First-principles data

Compound	Symmetry	System	Method	Remark	B_0 [GPa]	lab value
BS	P3̄m1	-	r2SCAN+D3(BJ)	-	59	BS (rhombohedral r-BS, R-3m): bulk modulus = 42.2 GPa (powder, 300 K, synchrotron X-ray diffraction in diamond anvil cell)
HgCd₃Se₂Te₂	R3m	-	Stillinger-Weber (force field)	-	47	-
AlGaTa₂O₈	Cm	-	MACE-MPA-0 (machine-learned potential)	-	168	-
AgCu₂AsSe₄	I4̄2m	at the lattice parameters of AgCu₂SbSe₄	r2SCAN	-	47	-
AgCu7	P2/m	-	PET-OMat-S (machine-learned potential)	-	133	-
USi3	Pm-3m	-	HSE06	-	145	-
KPbF₃	Pm3̄m	-	PBEsol	-	45	-
Mg₇NiO₈	P4/mmm	-	SevenNet-l3i5 (machine-learned potential)	-	155	-
Pd₃Sn₄	R3̄m	-	PET-MAD-S 1.6 (machine-learned potential)	-	94	-
Ru5Sn2Si	I4/mmm	-	PET-OMat-S (machine-learned potential)	doubtful: it relaxed to a cell whose proportions differ from the given one's by over 8%	201	-
MnSeTe	P3m1	-	rVV10	-	38	-
W₂Ru₅Ni	Amm2	-	HSE06	-	340	-